Calculations on In2F3 (C2/m) with r2SCAN yield a volume of 18.0 Å³ per atom.
With r2SCAN, we obtain for GeC (No. 156) (at a pressure of 4 GPa) a volume of 11.7 Å³ per atom.
With PBEsol, we obtain for Ba2PtCu (Amm2) a volume of 29.1 Å³ per atom.
With PET-OMat-S (machine-learned potential), we obtain for PbSn₂ZnTe₄ (No. 25) (at a pressure of 1.5 GPa) a volume of 30.8 Å³ per atom.
With r2SCAN, we obtain for Ag₃Cu₅ (No. 8) a volume of 13.8 Å³ per atom.
With r2SCAN, we obtain for In2Si7 (P-31m) a volume of 18.0 Å³ per atom.
With r2SCAN+D3(BJ), we obtain for Mo₃S₄Te₂ (No. 156) ((0001)-plane biaxial strain: -1%) a volume of 20.4 Å³ per atom.
Calculations on ZrHfSe₂Te₂ (No. 10) (ε_[100] = -1.5%, uniaxial) with r2SCAN+rVV10+SOC yield a volume of 28.0 Å³ per atom.
Calculations on ZrPt₇ (No. 225) with MACE-MPA-0 (machine-learned potential) yield a volume of 16.3 Å³ per atom.
Calculations on Nb₂RuIrO₈ (No. 44) ((001)-plane biaxial strain: +1.5%) with MACE-MPA-0 (machine-learned potential) yield a volume of 11.8 Å³ per atom.
Calculations on La2CuO4 (Cmce) (+3% biaxial strain in the (001) plane) with r2SCAN yield a volume of 13.9 Å³ per atom. Measurements on unstrained La2CuO4 (Cmce) find a volume of 13.63 Å³/atom (diffraction).
With MEAM (force field), we obtain for Co₄Fe₃Ni (No. 115) a volume of 11.4 Å³ per atom.